{"compound": "Al2W3O12", "space_group": "Pbcn", "method": "HSEsol", "lattice constant a [Å]": 12.595, "b-axis lattice constant [Å]": 9.029, "c-axis length [Å]": 9.117}
{"compound": "A15 V3Sn", "space_group": "Pm-3n", "method": "optB88-vdW", "atomic volume [Å³ per atom]": 15.1, "measured": "volume = 15.23 Å³/atom (diffraction)"}